crystal  symmetry  system  method  remark  result  experiment
Br₅ClCsSbZn  P1  -  DFT (PBEsol)  doubtful  direction-averaged hole mass m_h (harmonic mean) 6.078 m_0  -
HgBe3S3Se  R3m  -  PBEsol+D3(BJ)  -  electron effective mass m* 0.32 m_0  -
intermetallic Ta₂Nb₃W  R-3m  -  DFT (LDA)  -  DOS near E_F (about ±0.2 eV) 0.453 states/eV per atom  -
potassium thallium sulfide (KTlS₃)  Cmc2₁  -  DFT (PBEsol)  -  volume 25.4 Å³ per atom  -
strontium magnesium nitride (SrMg₂N₂)  P-3m1  under biaxial strain of +2% in the (0001) plane, other dimensions fixed  DFT (r2SCAN)  -  mean NN distance 2.315 Å; distance from nitrogen to the closest atom in its first coordination shell 2.199 Å; distance from nitrogen to the furthest atom in its first coordination sphere 2.206 Å  -
Ga5AlN6  Cmmm  -2% biaxial strain in the (001) plane  MS-B86bl  -  volume 9.2 Å³ per atom  -
C₄GeMoW₂  P3m1  -1% (11-20) biaxial strain  DFT (PBEsol)  -  DOS near E_F (about ±0.2 eV) 0.500 states/eV per atom; strain energy 2.459 meV/atom; mean biaxial stress (tension positive) -3.367 GPa  -
LiCaRuGa3  R3m  -  PBEsol+DMFT  -  max. long-lived d moment (PM state) 0.154 Bohr magnetons; largest equal-time local magnetic moment of any d shell 1.459 Bohr magnetons; quasiparticle mass enhancement 1/Z 1.100  -
intermetallic BaIrZnIn  R3m  -  hybrid DFT (HSE06)  doubtful: it includes the strain energy of another functional's geometry  heat of formation -0.31 eV atom⁻¹  -
ordered Cs₀.₅K₁.₅AuBi  Pm  -  DFT (PBEsol)  -  electron effective mass m* 0.26 m_0  -
Ga2GeO5  Cmcm  -  MACE-MPA-0 (machine-learned potential)  -  heat of formation -1.89 eV atom⁻¹  -
CNNbTa  Pmm2  -  HSE12  -  calculated band-gap energy 0.00 eV  -
intermetallic NbCoGa₂  P4/mmm  -  DFT (PBEsol)  -  volume 13.7 Å³ per atom  -
intermetallic YAg  P6₃/mmc  -  DFT (r2SCAN)  -  bulk elastic modulus 61 GPa  YAg (Pm-3m): bulk modulus 70.1 GPa (single crystal, from measured single-crystal elastic constants)
ZrAu  P4/nmm  -  r2SCAN-L  -  DOS near E_F (about ±0.4 eV) 0.534 states/eV per atom  -
intermetallic ZrRhNiIn  F-43m  -  hybrid DFT (HSE06)  -  DOS near E_F (about ±0.2 eV) 0.581 states/eV per atom; Fermi velocity averaged over the Fermi surface 4.974 10⁵ m/s; modulus of rigidity (Hill average) 33.92 GPa; E_VRH 95.26 GPa; stiffness matrix element C11 179.6 GPa; stiffness matrix element C12 158.7 GPa  -